DFT results

At the DFT-LDA level, Ta2VGeSi5 (space group C2) shows a D(E) averaged from about 0.2 eV below to about 0.2 eV above EF of 0.418 states/eV per atom. At the r2SCAN meta-GGA level, rhombohedral AuSn2Sb (space group R-3m, #166) (biaxially strained by +1% in the (0001) plane) shows a D(E) averaged from about 0.2 eV below to about 0.2 eV above EF of 0.418 states/eV per atom, a ⟨vF⟩ of 9.975 10⁵ m/s, an E(ε) − E(0) of 0.374 meV atom⁻¹ and an average of the two in-plane principal stresses (tension taken as positive) of 0.467 GPa. According to SCAN, tetragonal Y4MoAl3 (space group I4/mmm, #139) has a D(E) averaged from about 0.2 eV below to about 0.2 eV above EF of 0.544 states/eV per atom. At the DFT-LDA level, tetragonal ScSnTe (space group P4/nmm, #129) (biaxially strained by -0.5% in the (001) plane) shows a D(E) averaged from about 0.2 eV below to about 0.2 eV above EF of 0.481 states/eV per atom, an E(ε) − E(0) of 0.648 meV atom⁻¹ and an average of the two in-plane principal stresses (tension taken as positive) of -0.912 GPa. According to r2SCAN meta-GGA, rhombohedral TaZrCN (space group R3m, #160) has a D(E) averaged from about 0.2 eV below to about 0.2 eV above EF of 0.293 states/eV per atom, a ⟨vF⟩ of 7.600 10⁵ m/s, a directionally averaged bare plasma frequency of 6.720 eV, a bare in-plane plasma frequency ωp,ab of 7.329 eV, a c-axis Drude plasma frequency of 5.296 eV and an orientation-averaged ρλ product of 9.419 10⁻¹⁶ Ω m². At the BLYP level, Ti2RhPtGa2 (space group P-6m2) shows a D(E) averaged from about 0.2 eV below to about 0.2 eV above EF of 0.653 states/eV per atom. According to HSE03, rhombohedral Ir2Cu2Ni (space group R-3m, #166) (fixed Ir2Cu2Pd cell) has a D(E) averaged from about 0.2 eV below to about 0.2 eV above EF of 0.539 states/eV per atom, a DOS spin polarization near EF of -0.81 % and a highest spin magnetic moment among all atomic sites of 1.155 μ_B. According to BEEF-vdW, rhombohedral Au2SnSb (space group R-3m, #166) has a D(E) averaged from about 0.2 eV below to about 0.2 eV above EF of 0.475 states/eV per atom and a ⟨vF⟩ of 9.397 10⁵ m/s. At the DFT (PBEsol) level, ScRh2NiB (space group P4/mmm) (-1.5% biaxial strain in the (110) plane) shows a D(E) averaged from about 0.2 eV below to about 0.2 eV above EF of 0.060 states/eV per atom, an E(ε) − E(0) of 6.448 meV atom⁻¹ and an average of the two in-plane principal stresses (tension taken as positive) of -5.440 GPa. According to optB88-vdW, orthorhombic AuAs (space group Imma, #74) (fixed AuP cell) has a D(E) averaged from about 0.2 eV below to about 0.2 eV above EF of 0.034 states/eV per atom. At the WC level, monoclinic CsRbO2Cl (space group Cm, #8) shows a D(E) averaged from about 0.2 eV below to about 0.2 eV above EF of 1.862 states/eV per atom. At the DFT (PBEsol) level, PtCuAl2 (space group Fm-3m) shows a D(E) averaged from about 0.2 eV below to about 0.2 eV above EF of 0.215 states/eV per atom, a ⟨vF⟩ of 11.47 10⁵ m/s, a Voigt–Reuss–Hill shear modulus of 38.19 GPa, a VRH Young's modulus of 106.6 GPa, a stiffness matrix element C11 of 178.5 GPa and a stiffness matrix element C12 of 165.2 GPa. At the WC level, orthorhombic MnFeCoSn (space group Pmmm, #47) (fixed MnCoRuSn cell) shows a D(E) averaged from about 0.2 eV below to about 0.2 eV above EF of 1.241 states/eV per atom, a ⟨vF⟩ of 1.929 10⁵ m/s, a DOS spin polarization near EF of -14.64 % and a highest spin magnetic moment among all atomic sites of 2.995 μ_B. According to AM05, TaMoAs2 (space group Imm2) (+2% biaxial strain in the (100) plane) has a D(E) averaged from about 0.2 eV below to about 0.2 eV above EF of 0.397 states/eV per atom and a ⟨vF⟩ of 4.301 10⁵ m/s. At the WC level, tetragonal Nb2Pd (space group I4/mcm, #140) shows a D(E) averaged from about 0.2 eV below to about 0.2 eV above EF of 1.118 states/eV per atom. According to r2SCAN+rVV10, tetragonal BaMgIn3 (space group I4mm, #107) has a D(E) averaged from about 0.2 eV below to about 0.2 eV above EF of 0.310 states/eV per atom. According to WC, orthorhombic Lu2Ni2Al (space group Immm, #71) has a D(E) averaged from about 0.2 eV below to about 0.2 eV above EF of 0.653 states/eV per atom. According to DFT (PBEsol), trigonal Y2Zn6Mg (space group P-3m1, #164) has a D(E) averaged from about 0.2 eV below to about 0.2 eV above EF of 0.689 states/eV per atom, a stiffness matrix element C11 of 90.82 GPa, a stiffness matrix element C12 of 59.06 GPa, a stiffness matrix element C13 of 63.79 GPa, a stiffness matrix element C33 of 107.5 GPa and a stiffness matrix element C44 of 23.66 GPa. At the HSE06 hybrid DFT level, orthorhombic HfWSi (space group Fmmm, #69) shows a D(E) averaged from about 0.2 eV below to about 0.2 eV above EF of 0.474 states/eV per atom. At the optB86b-vdW level, monoclinic PtPdIn (space group C2/m, #12) shows a D(E) averaged from about 0.2 eV below to about 0.2 eV above EF of 0.328 states/eV per atom. According to BEEF-vdW, monoclinic FeC2N2S2 (space group C2/m, #12) (remark: not the ground state) has a D(E) averaged from about 0.2 eV below to about 0.2 eV above EF of 0.486 states/eV per atom, a DOS spin polarization near EF of -100 % and a highest spin magnetic moment among all atomic sites of 3.453 μ_B. When FeC2N2S2 (C2/m) is measured, the ordered moment is 4.95 μB (for Fe, 10 K, neutron powder diffraction). At the r2SCAN meta-GGA level, CaPtSn (space group P4/nmm) shows a D(E) averaged from about 0.2 eV below to about 0.2 eV above EF of 0.555 states/eV per atom. According to DFT-LDA, Sr2CuSi (space group R3m) has a D(E) averaged from about 0.2 eV below to about 0.2 eV above EF of 0.830 states/eV per atom. At the r2SCAN+SOC level, tetragonal CdPdAu6 (space group I4/mmm, #139) (at a pressure of 4 GPa) (remark: doubtful) shows a D(E) averaged from about 0.2 eV below to about 0.2 eV above EF of 0.293 states/eV per atom.